DFT results

tetragonal O5V4 [#87], fixed Ti4O5 cell / r²SCAN / electronic density of states near the Fermi level (within about 0.2 eV): 0.643 states/eV per atom / spin polarization near the Fermi level: 83.01 % / largest local spin magnetic moment μ_spin: 2.218 μ_B
monoclinic As2BaSb [#12] / r²SCAN+D3(BJ) / electronic density of states near the Fermi level (within about 0.2 eV): 0.050 states/eV per atom
triclinic Mo2W [#2] / optPBE-vdW / electronic density of states near the Fermi level (within about 0.2 eV): 0.597 states/eV per atom
tetragonal FeGeMn2 [#123] / LDA / electronic density of states near the Fermi level (within about 0.2 eV): 0.758 states/eV per atom / ⟨vF⟩: 2.233 10⁵ m/s / spin polarization near the Fermi level: 28.78 % / largest local spin magnetic moment μ_spin: 1.877 μ_B / MCA energy (positive for easy-axis anisotropy): 0.016 meV atom⁻¹ / magneto-crystalline anisotropy energy (MAE) per volume (positive values favour an easy axis): 0.215 MJ/m³
orthorhombic CSi2Sn [#25] / v2-sregTM (remark: doubtful: the average over energy may be far from the value at the Fermi level itself, and can even change the other way) / electronic density of states near the Fermi level (within about 0.2 eV): 0.417 states/eV per atom
tetragonal Ir2Ta2Zn [#127] / PBEsol / electronic density of states near the Fermi level (within about 0.2 eV): 0.505 states/eV per atom
Ge2C3 [Imma] / r²SCAN+D3(BJ)-ATM / electronic density of states near the Fermi level (within about 0.2 eV): 0.251 states/eV per atom
monoclinic Cu7Ir3 [#8] / PBEsol / electronic density of states near the Fermi level (within about 0.2 eV): 0.714 states/eV per atom
Nb8Tl [I4/mmm] / r²SCAN / electronic density of states near the Fermi level (within about 0.2 eV): 0.996 states/eV per atom / Hill-averaged shear modulus GH: 34.71 GPa / Hill Young's modulus EH: 97.28 GPa / single-crystal elastic constant C11: 193.2 GPa / single-crystal elastic constant C12: 168.9 GPa / single-crystal elastic constant C13: 126.7 GPa
orthorhombic Cu2Pt3Ti [#65] / rev-vdW-DF2 / electronic density of states near the Fermi level (within about 0.2 eV): 0.391 states/eV per atom
monoclinic Ag5Cu3 [#10], biaxially strained by +1.6% in the (001) plane, cell otherwise fixed / r²SCAN / electronic density of states near the Fermi level (within about 0.2 eV): 0.305 states/eV per atom / total energy per atom referenced to zero strain: 6.003 meV atom⁻¹ / mean biaxial stress (tension positive): 3.795 GPa
rhombohedral AgAu2Cu2Ni3 [#160] / LDA / electronic density of states near the Fermi level (within about 0.2 eV): 0.830 states/eV per atom
orthorhombic B4Mn [#71], applied [001]–[100] shear of +1.5% / v2-sregTM / electronic density of states near the Fermi level (within about 0.2 eV): 0.117 states/eV per atom / spin polarization near the Fermi level: -21.45 % / largest local spin magnetic moment μ_spin: 0.620 μ_B
trigonal NbS5SeW2 [#156] / HSE06 / electronic density of states near the Fermi level (within about 0.2 eV): 0.329 states/eV per atom
tetragonal LuN2Zr [#123] / HSE06 / electronic density of states near the Fermi level (within about 0.2 eV): 0.166 states/eV per atom / ⟨vF⟩: 11.31 10⁵ m/s
tetragonal Fe2LuO5Sr [#123] / WC / electronic density of states near the Fermi level (within about 0.2 eV): 0.437 states/eV per atom / spin polarization near the Fermi level: -40.35 % / largest local spin magnetic moment μ_spin: 3.045 μ_B
L10 FePt, applied [110]–[001] shear of +1.5% / LDA / electronic density of states near the Fermi level (within about 0.2 eV): 0.766 states/eV per atom / ⟨vF⟩: 4.354 10⁵ m/s / spin polarization near the Fermi level: -13.77 % / largest local spin magnetic moment μ_spin: 2.694 μ_B / total energy per atom referenced to zero strain: 1.331 meV atom⁻¹ / stress in shear: 2.153 GPa [measured: FePt (P4/mmm): ordered moment 2.8 μB (for Fe, by neutron diffraction, on a bulk sample)]
tetragonal Bi4CuPd3Sr2 [#115], uniaxially strained by -0.8% along [100] / HSE06 / electronic density of states near the Fermi level (within about 0.2 eV): 0.391 states/eV per atom / total energy per atom referenced to zero strain: -0.033 meV atom⁻¹ / longitudinal stress in uniaxial tension (+) or compression (−): -0.165 GPa
cubic Co2U [#227] / optPBE-vdW / electronic density of states near the Fermi level (within about 0.2 eV): 1.423 states/eV per atom / spin polarization near the Fermi level: 24.02 % / largest local spin magnetic moment μ_spin: 0.844 μ_B
tetragonal As4BiLa5 [#139], uniaxially strained by -2% along [110] / r²SCAN / electronic density of states near the Fermi level (within about 0.2 eV): 0.056 states/eV per atom / total energy per atom referenced to zero strain: 6.025 meV atom⁻¹ / longitudinal stress in uniaxial tension (+) or compression (−): -3.208 GPa
rhombohedral C5Ge4Si [#160] / TPSS / electronic density of states near the Fermi level (within about 0.2 eV): 0.156 states/eV per atom
Cu2CoSiTe4 [I-42m] / PBEsol (remark: not the ground state) / electronic density of states near the Fermi level (within about 0.2 eV): 0.662 states/eV per atom / spin polarization near the Fermi level: -32.92 % / largest local spin magnetic moment μ_spin: 1.449 μ_B
RuCo2Ni [Cm], +0.75% shear strain between [100] and [010] / rSCAN / electronic density of states near the Fermi level (within about 0.2 eV): 1.045 states/eV per atom / ⟨vF⟩: 2.814 10⁵ m/s / spin polarization near the Fermi level: -35.14 % / largest local spin magnetic moment μ_spin: 1.918 μ_B
tetragonal Mo3Ta4 [#139], uniaxially strained by +2% along [100], zero transverse strain / PBEsol / electronic density of states near the Fermi level (within about 0.2 eV): 0.819 states/eV per atom / total energy per atom referenced to zero strain: 6.705 meV atom⁻¹ / longitudinal stress in uniaxial tension (+) or compression (−): 6.846 GPa
Ni5SnP [P4/mmm] / LDA / electronic density of states near the Fermi level (within about 0.2 eV): 0.576 states/eV per atom
rhombohedral Ge4Ni2Pt [#166], +2.4% biaxial strain parallel to (0001) / LDA / electronic density of states near the Fermi level (within about 0.2 eV): 0.338 states/eV per atom / total energy per atom referenced to zero strain: 14.63 meV atom⁻¹ / mean biaxial stress (tension positive): 6.343 GPa
cubic Pt4SnU [#216] / HSE06 / electronic density of states near the Fermi level (within about 0.2 eV): 0.846 states/eV per atom / spin polarization near the Fermi level: 81.15 % / largest local spin magnetic moment μ_spin: 2.179 μ_B
tetragonal MoNb2Ti [#123], uniaxially strained by +1% along [001] / TPSS / electronic density of states near the Fermi level (within about 0.2 eV): 1.331 states/eV per atom / ⟨vF⟩: 3.855 10⁵ m/s
cubic Fe4HfZr [#216], uniaxially strained by -1% along [001] / r²SCAN+rVV10 / electronic density of states near the Fermi level (within about 0.2 eV): 0.531 states/eV per atom / spin polarization near the Fermi level: 3.70 % / largest local spin magnetic moment μ_spin: 2.443 μ_B / orbital magnetic moment μL of the most magnetic species: 0.047 μ_B / total energy per atom referenced to zero strain: 0.925 meV atom⁻¹ / longitudinal stress in uniaxial tension (+) or compression (−): -2.026 GPa
tetragonal Al4Co5Ta [#123], at a pressure of 6 GPa / r²SCAN / electronic density of states near the Fermi level (within about 0.2 eV): 0.330 states/eV per atom
Ag4Cu3Al [I4/mmm], on the lattice of Pt4Cu3Al / OFR2 / electronic density of states near the Fermi level (within about 0.2 eV): 0.304 states/eV per atom
cubic AuMgY2 [#225], biaxially strained by +2% in the (111) plane, cell otherwise fixed / r²SCAN / electronic density of states near the Fermi level (within about 0.2 eV): 0.710 states/eV per atom / ⟨vF⟩: 4.171 10⁵ m/s / total energy per atom referenced to zero strain: 9.137 meV atom⁻¹ / mean biaxial stress (tension positive): 2.851 GPa